{"compound": "LaMgZnAl", "space_group": "F-43m", "method": "r²SCAN", "5d orbital population per La atom (occupied states)": 3.1, "centre of gravity of the occupied La 5d states with respect to the Fermi energy [eV]": -2.41, "4f orbital population per La atom (occupied states)": 0.2, "centre of gravity of the occupied La 4f states with respect to the Fermi energy [eV]": -1.08, "3d orbital population per Zn atom (occupied states)": 9.9, "centre of gravity of the occupied Zn 3d states with respect to the Fermi energy [eV]": -7.55}
{"compound": "Ba3CaTc2O9", "space_group": "P-3m1", "method": "r²SCAN", "mean atomic volume [Å^3/atom]": 14.0}
{"compound": "ZrIr", "space_group": "Cmcm", "method": "r²SCAN", "L*": 79, "redness (a*)": -2, "color parameter b*": 4, "C*": 4}
{"compound": "YGeS3", "space_group": "P2_1/c", "method": "r²SCAN shifted to the HSE06 gap", "static refractive index n(0)": 2.55, "electronic dielectric constant": 6.49, "index of refraction n for 589 nm light": 2.71, "Δn (long-wavelength limit)": 0.028, "birefringence (λ = 589 nm)": 0.026, "V_d": 12}
{"compound": "CaAg2ZnF8", "space_group": "P-1", "method": "r²SCAN", "single-crystal elastic constant C24 [GPa]": -2.1, "single-crystal elastic constant C25 [GPa]": -5.0, "single-crystal elastic constant C26 [GPa]": -11.3, "single-crystal elastic constant C34 [GPa]": 4.5, "single-crystal elastic constant C35 [GPa]": -6.8, "single-crystal elastic constant C36 [GPa]": -2.6}
{"compound": "NaCa6TiSi4O16(O2)", "space_group": "P-1", "method": "r²SCAN", "heat of formation [eV/atom]": -3.05}
{"compound": "Ag2CdGeTeSe3", "space_group": "Cm", "method": "r²SCAN+rVV10", "band-gap shift per unit pressure [meV/GPa]": 53.9, "calculated volumetric deformation potential of the energy gap [eV]": -2.49, "calculated volume deformation potential of the minimum direct band gap [eV]": -2.49, "hydrostatic bulk modulus [GPa]": 46.2}
{"compound": "CsRb3P2O7", "space_group": "C2/m", "method": "r²SCAN", "effective mass of holes at 17° to the a-axis [mₑ]": 4.5, "effective hole mass parallel to b [mₑ]": 5.5, "m* of holes at 17° from the normal to (001) [mₑ]": 20}
{"compound": "CaSn3Se4", "space_group": "Cmmm", "method": "r²SCAN+rVV10", "5s orbital population per Sn atom (occupied states)": 1.9, "centre of gravity of the occupied Sn 5s states with respect to the Fermi energy [eV]": -6.47, "5p orbital population per Sn atom (occupied states)": 1.7, "4p orbital population per Se atom (occupied states)": 4.7, "centre of gravity of the occupied Se 4p states with respect to the Fermi energy [eV]": -3.56}
{"compound": "CaCu2Au4", "space_group": "I4/mmm", "method": "r²SCAN", "reflectivity at 450 nm [%]": 55, "reflectivity at 550 nm [%]": 60, "reflectivity at 633 nm [%]": 68, "reflectivity at 650 nm [%]": 70}
{"compound": "C4H9NO4S", "space_group": "Pc", "method": "r²SCAN+rVV10", "single-crystal elastic constant C44 [GPa]": 17.9, "single-crystal elastic constant C55 [GPa]": 11.1, "single-crystal elastic constant C66 [GPa]": 8.3, "single-crystal elastic constant C15 [GPa]": -2.1, "single-crystal elastic constant C25 [GPa]": 6.4, "single-crystal elastic constant C35 [GPa]": -1.0}
{"compound": "Ca2PtGa3", "space_group": "Cm", "method": "r²SCAN", "ħω_p (intraband, unscreened) [eV]": 3.96, "minimum unscreened ħω_p over polarizations [eV]": 2.85, "energy of the lowest plasmon mode [eV]": 13.13, "LSPR quality factor −ε′/ε″ (λ = 633 nm)": 0.08, "solar energy absorption of an opaque layer [%]": 42, "T_vis of a 10 nm film [%]": 25}
{"compound": "BaNi2In", "space_group": "P63/mmc", "method": "r²SCAN", "ħω_p (intraband, unscreened) [eV]": 3.94, "minimum unscreened ħω_p over polarizations [eV]": 1.76, "energy of the lowest plasmon mode [eV]": 5.17, "LSPR quality factor −ε′/ε″ (λ = 633 nm)": 0.03, "solar energy absorption of an opaque layer [%]": 45, "T_vis of a 10 nm film [%]": 35}
{"compound": "Y4PS3", "space_group": "Pm-3m", "method": "r²SCAN", "Y–P nearest-neighbor distance [Å]": 2.78, "Y–S nearest-neighbor distance [Å]": 2.78}
{"compound": "La6InBi", "space_group": "P4/mmm", "method": "r²SCAN", "L*": 82, "redness (a*)": 2, "color parameter b*": 7, "C*": 7}
{"compound": "Zr4GaC2Bi", "space_group": "P-6m2", "method": "r²SCAN", "Bader partial charge averaged over Zr sites [e]": 1.61, "Bader partial charge averaged over Ga sites [e]": -1.10, "Bader partial charge averaged over C sites [e]": -2.22, "Bader partial charge averaged over Bi sites [e]": -0.91}
{"compound": "Y12Ni6Sn", "space_group": "Im-3", "method": "r²SCAN", "yttrium 4d density of states at the Fermi energy per eV per yttrium atom": 0.85, "nickel 3d density of states at the Fermi energy per eV per nickel atom": 0.43, "tin 5s density of states at the Fermi energy per eV per tin atom": 0.015, "tin 5p density of states at the Fermi energy per eV per tin atom": 0.36}
{"compound": "Mg3Sb2", "space_group": "R-3c", "measured": "Mg3Sb2 (P-3m1): longitudinal speed of sound 3.794 km/s (polycrystal, resonant ultrasound spectroscopy), transverse speed of sound 1.984 km/s (polycrystal, resonant ultrasound spectroscopy), Debye temperature 241 K (single crystal, calorimetric, T^3 term of low-temperature heat capacity)", "method": "r²SCAN+rVV10", "Pugh ratio (K/G)": 1.82, "P-wave velocity V_P [km/s]": 4.23, "v_t [km/s]": 2.38, "average elastic wave velocity v_m [km/s]": 2.65, "Debye temp. [K]": 262, "κ_min [W/(m·K)]": 0.55}
{"compound": "Sr2Pd4AgGa3", "space_group": "P-4m2", "method": "r²SCAN", "hyperbolic bandwidth [eV]": 0.00, "mean interband ε″ (800–2500 nm)": 37}
{"compound": "Sc3Pt2Ga3", "space_group": "P-62m", "method": "r²SCAN", "ħω_p (intraband, unscreened) [eV]": 4.33, "minimum unscreened ħω_p over polarizations [eV]": 2.98, "energy of the lowest plasmon mode [eV]": 13.41, "LSPR quality factor −ε′/ε″ (λ = 633 nm)": 0.49, "solar energy absorption of an opaque layer [%]": 35, "T_vis of a 10 nm film [%]": 26}
{"compound": "Ni9PdPt2", "space_group": "P4/mmm", "method": "r²SCAN", "mean atomic volume [Å^3/atom]": 11.8}
{"compound": "Hf2SeS2", "space_group": "Immm", "method": "r²SCAN", "L*": 61, "redness (a*)": 22, "color parameter b*": 5, "C*": 22}
{"compound": "CaWF5", "space_group": "P2_1/c", "method": "r²SCAN+U", "5d orbital population per W atom (occupied states)": 3.8, "mean energy of the filled tungsten 5d states measured from the valence band edge [eV]": -2.66, "2p orbital population per F atom (occupied states)": 5.7, "mean energy of the filled fluorine 2p states measured from the valence band edge [eV]": -5.24}
{"compound": "Na4NiU3N8", "space_group": "C2/m", "method": "r²SCAN", "mean atomic volume [Å^3/atom]": 14.0}
{"compound": "Sc3MgGa12", "space_group": "P4/mmm", "method": "r²SCAN", "hyperbolic bandwidth [eV]": 0.00, "mean interband ε″ (800–2500 nm)": 52}
{"compound": "CaY2Cu2AgIn3", "space_group": "Amm2", "method": "r²SCAN", "N(E_F) [per eV per atom]": 0.54}
{"compound": "Sr3B2Se6", "space_group": "C2/c", "method": "r²SCAN+rVV10 shifted to the HSE06 gap", "static refractive index n(0)": 2.24, "electronic dielectric constant": 5.03, "index of refraction n for 589 nm light": 2.35, "Δn (long-wavelength limit)": 0.235, "birefringence (λ = 589 nm)": 0.276, "optical absorption edge at 1 μm⁻¹ (direct transitions only) [eV]": 3.52}
{"compound": "Mg8CuAu2", "space_group": "Immm", "method": "r²SCAN", "3d orbital population per Cu atom (occupied states)": 9.9, "centre of gravity of the occupied Cu 3d states with respect to the Fermi energy [eV]": -3.08, "5d orbital population per Au atom (occupied states)": 9.8, "centre of gravity of the occupied Au 5d states with respect to the Fermi energy [eV]": -5.31}
{"compound": "C10H8ClN3O2", "space_group": "P-1", "method": "r²SCAN+rVV10", "single-crystal elastic constant C11 [GPa]": 13.2, "single-crystal elastic constant C12 [GPa]": 6.0, "single-crystal elastic constant C13 [GPa]": 8.4, "single-crystal elastic constant C22 [GPa]": 25.0, "single-crystal elastic constant C23 [GPa]": 8.8, "single-crystal elastic constant C33 [GPa]": 18.9}
{"compound": "Li3Tl3MgCl8", "space_group": "R-3m", "method": "r²SCAN+rVV10 shifted to the HSE06 gap", "optical absorption edge at 1 μm⁻¹ (direct transitions only) [eV]": 4.02, "calculated onset energy in excess of the band gap E_g [eV]": 1.18, "optical absorption edge at 10 μm⁻¹ (direct transitions only) [eV]": 4.11, "direct contribution to the absorption coefficient at 589 nm [per μm]": 0.00, "ideal solar cell efficiency η (thickness L = 0.5 μm, direct absorption) [%]": 0.0}
{"compound": "K2ReCl4F2", "space_group": "I4/mmm", "method": "HSE", "calculated direct gap E_g^dir [eV]": 2.86}
{"compound": "Ni6Sn2Si", "space_group": "P-62m", "method": "r²SCAN", "nickel 3d density of states at the Fermi energy per eV per nickel atom": 0.25, "tin 5s density of states at the Fermi energy per eV per tin atom": 0.039, "tin 5p density of states at the Fermi energy per eV per tin atom": 0.19, "silicon 3p density of states at the Fermi energy per eV per silicon atom": 0.15}